Computed values

MgCr2O4 (Fd-3m) | r²SCAN+U | highest zone-centre line's slope with pressure: 4.62 cm⁻¹ per GPa | highest zone-centre line's Grüneisen parameter: 1.27 | highest Raman-active line's slope with pressure: 4.62 cm⁻¹ per GPa | least Grüneisen parameter of a zone-centre line above 50 cm⁻¹: -0.22 | bulk modulus under hydrostatic pressure: 187 GPa | highest vibration at Γ, without the longitudinal shift: 682 cm⁻¹; vs observed: highest zone-centre phonon = 684 cm⁻¹ (single crystal, Raman)
orthorhombic Tc2Si (Pnma) | r2SCAN | highest zone-centre line's slope with pressure: 2.63 cm⁻¹ per GPa | highest zone-centre line's Grüneisen parameter: 1.47 | highest Raman-active line's slope with pressure: 2.63 cm⁻¹ per GPa | least Grüneisen parameter of a zone-centre line above 50 cm⁻¹: -1.14 | bulk modulus under hydrostatic pressure: 238 GPa | highest vibration at Γ, without the longitudinal shift: 426 cm⁻¹